When scandium dioxide (C2/m) (+3% uniaxial strain parallel to [100]) is calculated with DFT (r2SCAN) (remark: without LO-TO splitting), the highest optical phonon frequency at Γ is 947 1/cm. When Sr₃VAsO₈ (R3m) is calculated with DFT (r2SCAN) (remark: without LO-TO splitting), the highest optical phonon frequency at Γ is 898 1/cm. When SbInS₃ (R3c) is calculated with DFT (r2SCAN) (remark: without LO-TO splitting), the highest optical phonon frequency at Γ is 330 1/cm. We ran PET-MAD-S 1.6 (machine-learned potential) on LiVOsPb (F-43m) (remark: without LO-TO splitting) and found that its highest optical phonon frequency at Γ is 381 1/cm. We ran DFT (r2SCAN) on wurtzite InN (P63mc) (+4.5% shear strain between [1-100] and [0001]) (remark: without LO-TO splitting) and found that its highest optical phonon frequency at Γ is 573 1/cm. Experimentally, InN (F-43m) has a highest zone-centre phonon of 457 cm⁻¹ (film, Raman scattering). When KLiCdO₂ (P3m1) is calculated with PET-MAD-S 1.6 (machine-learned potential) (remark: without LO-TO splitting), the highest optical phonon frequency at Γ is 506 1/cm. When Pd₂Zn₃ (P3̄m1) is calculated with hybrid DFT (HSE06) (remark: without LO-TO splitting), the highest optical phonon frequency at Γ is 213 1/cm. When CaBi₂O₆ (P3̄1m) is calculated with PET-OMAD-S (machine-learned potential) (remark: without LO-TO splitting), the highest optical phonon frequency at Γ is 553 1/cm. When HfMoSe₂Te₂ (P3̄m1) is calculated with r2SCAN+rVV10 (remark: without LO-TO splitting), the highest optical phonon frequency at Γ is 259 1/cm. We ran DFT (r2SCAN) on titanium sesquisulfide (C2/m) (remark: without LO-TO splitting) and found that its highest optical phonon frequency at Γ is 396 1/cm. We ran DFT-PBEsol on SrMg₂Sn₂ (I4/mmm) (-1.2% uniaxial strain parallel to [110]) (remark: without LO-TO splitting) and found that its highest optical phonon frequency at Γ is 249 1/cm. We ran DFT (r2SCAN) on Mn₂PtPd (P4/mmm) (remark: not the ground state; without LO-TO splitting) and found that its highest optical phonon frequency at Γ is 238 1/cm.